First-principles data

aluminum antimonide (-3% uniaxial strain along [111], other dimensions held) was studied in WC, where its computed smallest direct gap equals 1.221 eV. In the lab, unstrained AlSb (F-43m) shows a smallest direct gap of 2.3 eV.